Al2BaSiSe6 (space group P1) by r2SCANh -> theoretical VBM–CBM gap 3.4 eV
CuCo2Nb (space group P4/mmm) by LDA -> theoretical VBM–CBM gap 0.0 eV
Tl3YAc2Te6 (space group C2/m), biaxial ε∥ = +1%, (010) plane by PBEsol -> theoretical VBM–CBM gap 0.9 eV
Zr2NbCN2 (space group Imm2), using the HfZr2CN2 cell parameters by r2SCAN+rVV10 -> theoretical VBM–CBM gap 0.0 eV
MgK2GeSe4 (space group I-42m), biaxial ε∥ = +2.4%, (110) plane by LDA -> theoretical VBM–CBM gap 1.8 eV
ordered Cd0.5Zn0.5S0.5Se0.5 (space group Pmm2), biaxial ε∥ = +1.2%, (001) plane by PBEsol+D3(BJ) -> theoretical VBM–CBM gap 0.9 eV; vs experimental value: Cd0.5Zn0.5S0.5Se0.5 (wurtzite, P63mc): band gap 2.45 eV (film, 300 K, optical transmission)
AlZnBTe4 (space group I-4) by OFR2 -> theoretical VBM–CBM gap 1.8 eV
Bi5SbWO12 (space group P1), +1.5% biaxial strain in the (010) plane by DD-PBE0 -> theoretical VBM–CBM gap 3.5 eV
PbCdSSe (space group P63mc) by HISS -> theoretical VBM–CBM gap 2.1 eV
ordered LaHf0.5Zr0.5NO2 (space group C2) by HISS -> theoretical VBM–CBM gap 4.0 eV
Sc2GeO5 (space group Cmc21), using the Sc2SiO5 cell parameters by r2SCAN -> theoretical VBM–CBM gap 4.2 eV
hexagonal diamond Si (space group P63/mmc), -1.5% biaxial strain in the (0001) plane by TPSS -> theoretical VBM–CBM gap 0.5 eV; vs experimental value: unstrained Si (4-layer polytype, P63/mmc): band gap 1.2 eV (optical transmission)
ordered Si0.25Ge0.75TeI (space group P1) by evGW0@r2SCAN -> theoretical VBM–CBM gap 1.3 eV
Na3TeF (space group Pm-3m) by WC -> theoretical VBM–CBM gap 2.1 eV
Al2NP (space group P3m1), under 3 GPa pressure by LAK (remark: doubtful: the gap is so narrow that the bands may be crossed or inverted) -> theoretical VBM–CBM gap 0.1 eV
Cu4PbSrO4 (space group I-4m2) by HSE06 -> theoretical VBM–CBM gap 2.4 eV